Experimentally, unstrained HgO (Pnma) has a volume of 16.07 Å³/atom (diffraction).
Task: estimate the LDA result for orthorhombic HgO (biaxial ε∥ = +2%, (001) plane).
Answer: atomic volume 15.6 Å3/atom

Task: estimate the HSE06+D3(BJ) result for Hg3CdO4 (Pm, #6) (biaxial ε∥ = +1%, (010) plane).
Answer: calculated minimum direct energy gap 2.204 eV, strain-induced change in total energy 1.443 meV per atom and average in-plane stress (tensile positive) 1.475 GPa